Al2In2N3As (P3m1)
functional: PBEsol
cell volume per atom: 16 A^3/atom

BSi2As (I-42d)
functional: r2SCAN
cell volume per atom: 16 A^3/atom

ZnCdS2 (P4/mmm), 3 + 3 superlattice
functional: PBEsol
cell volume per atom: 18 A^3/atom

rock-salt PbSe (Fm-3m)
functional: SevenNet-0 (machine-learned potential)
cell volume per atom: 30 A^3/atom
lab value: volume 28.71 Å³/atom (diffraction)